First-principles data

crystal  symmetry  observed  method  remark  result
orthorhombic Zr5Sn2Sb2  Cmcm  -  r2SCAN  -  average volume per atom 22.3 A^3/atom
tetragonal Tl3GaTe4  I-42m  -  r²SCAN+rVV10  -  magnetic moment 0.00 μB per atom
LuCu5S4  C2/c  -  r2SCAN  -  formation energy from the elements -0.72 eV atom⁻¹
monoclinic Li3Ga2H8(BH4)  C2  -  r2SCAN  -  magnetic moment 0.00 μB per atom
MnF4  I41md  MnF4 (phase not stated): formation enthalpy = -1108 kJ/mol (298 K)  r²SCAN+U  -  formation energy from the elements -2.43 eV atom⁻¹
orthorhombic MnFeCo  Pnma  -  PBE  -  ρ 8.08 g/cc; energy relative to competing phases 111 meV/atom; cohesive energy 4.55 eV atom⁻¹; total DOS at the Fermi energy 0.97 per eV per atom
orthorhombic Na2NiGe  Cmcm  -  r2SCAN  -  ρ 3.54 g/cc; cohesive energy 2.66 eV atom⁻¹; total DOS at the Fermi energy 0.265 per eV per atom
SrTa2O6  P-31m  -  the Bethe-Salpeter equation (on r²SCAN's bands)  -  lowest singlet exciton binding energy from the Bethe–Salpeter equation 1.320 eV; E(first bright exciton) − E(S1) 144 meV; energy difference ΔE between the first non-dark singlet state and the lowest singlet state 144 meV; total oscillator strength per unit volume of the lowest-energy bright exciton 0.30 per nm³; lowest bright exciton oscillator strength for optimally polarised light 0.9 per nm³; exciton singlet–triplet splitting 144.0 meV
trigonal TlLaOSe  P-3m1  -  r2SCAN  -  ρ 7.07 g/cc; energy relative to competing phases 26 meV/atom; cohesive energy 5.11 eV atom⁻¹
Li2CrO4  I-42m  Li2CrO4 (phenacite structure, R-3): density = 2.426 g/cm³  PBE  -  ρ 2.36 g/cc; energy relative to competing phases 28 meV/atom; cohesive energy 4.88 eV atom⁻¹
trigonal Ac4Mn  P-3m1  -  r2SCAN  -  formation energy from the elements 0.14 eV atom⁻¹
monoclinic bismuth orthoarsenate  P21/m  BiAsO4 (P21/c): volume = 13.35 Å³/atom (diffraction)  PBE  -  average volume per atom 15.8 A^3/atom
Cs2KPbF5  I4mm  -  r2SCAN  -  ρ 4.97 g/cc; energy relative to competing phases 7 meV/atom; cohesive energy 3.83 eV atom⁻¹
tetragonal dirubidium chromium tetrachloride  I4/mmm  -  r²SCAN+U  the magnetic order is undecided  magnetic moment 0.57 μB per atom
monoclinic Rb3Mn2Fe2S6  C2/m  -  r2SCAN  -  ρ 3.35 g/cc; energy relative to competing phases 39 meV/atom; cohesive energy 3.86 eV atom⁻¹
Na4OBr2  I4/mmm  -  r2SCAN  -  formation energy from the elements -1.63 eV atom⁻¹